Calculated properties

TiHfGe₄ [C2/m], Ta substituting for Ti, 1 in every 6 substituted by DFT-r2SCAN → density of states within about 0.4 eV of the Fermi level 0.481 states/eV per atom
W₄V₉ [R-3m], neutral W vacancy defect (15-fold site), calculated in a cell of 52 atoms by DFT-r2SCAN → density of states within about 0.4 eV of the Fermi level 0.863 states/eV per atom
huntite-type Fe₃LaB₄O₁₂ by optB88-vdW (remark: not the ground state) → largest spin moment on one atom 4.091 μB
Mo₃WSe₄Te₄ [Cm], atomically thin sheet, 2 layers thick by rVV10 → cleavage energy 0.5 J/m²
IrTaSr [P4/nmm], (100) surface, 6.8 Å thin film by vdW-DF2 → work function 2.8 eV
MoWTe₄ [Cmm2], atomically thin sheet, 3 layers thick by rVV10 (remark: doubtful) → mean electron mass 0.84 electron masses
Na₅SbO₅ [C2/m] by DFT-HSE06 → density 3.658 g/cm³, mean distance to the nearest neighbour 2.122 Å, lattice constant a 10.80 Å, lattice constant b 4.381 Å, lattice constant c 6.408 Å, β of the conventional cell 108.6 °
chrome carbide [R-3c] by MACE-MPA-0 (machine-learned potential) → elastic constant C44 143.8 GPa, Poisson's ratio (Hill average) 0.340, longitudinal speed of sound in a polycrystal 8.146 km/s, transverse speed of sound in a polycrystal 4.014 km/s, elastic Debye temperature 642.4 K [lab value: Cr3C2 (Pnma): Poisson's ratio 0.26 (polycrystal, ultrasonic interferometry)]
AlScY₂O₆ [R-3], Pb substituting for Sc, 1 in every 4 substituted by DFT (LDA) (remark: doubtful: it includes the strain energy of another functional's geometry) → substitution energy 8.9 eV
iron trigallide [P4₂/mnm], Cu substituting for Fe, 1 in every 8 substituted by r2SCAN+rVV10 (remark: doubtful) → net spin moment of the cell 2.999 μB, largest spin moment on one atom 0.945 μB
L12 FeNi₃, Mn substituting for Ni, 1 in every 24 substituted by DFT-r2SCAN → density of states within about 0.4 eV of the Fermi level 0.621 states/eV per atom, spin polarisation near the Fermi level -57.14 %, net spin moment of the cell 45.17 μB, largest spin moment on one atom 3.581 μB
Sc3CP [Cmcm], (110) surface, 10.0 Å film by DFT-r2SCAN → surface energy 1.7 J/m²
Al₂GaCuIr₂Ti₃ [Amm2], neutral antisite Ga on the Al sublattice, 27-site supercell, all Δμ = 0 relative to the elemental phases by DFT-PBEsol → defect formation energy 0.1 eV
NbGe [P213], (001) surface, 12.7 Å film by DFT-HSE06 (remark: doubtful: it includes the strain energy of another functional's geometry) → surface energy 1.9 J/m²
InAlBa₃O₆ [Cmcm] by DFT-PBEsol → volume 16 Å³ per atom
Zn₅HgS₃Se₃ [Pm], Cl substituting for S (next to 2 Hg and 2 Zn), 1 in every 6 substituted by vdW-DF2 → substitution energy 0.1 eV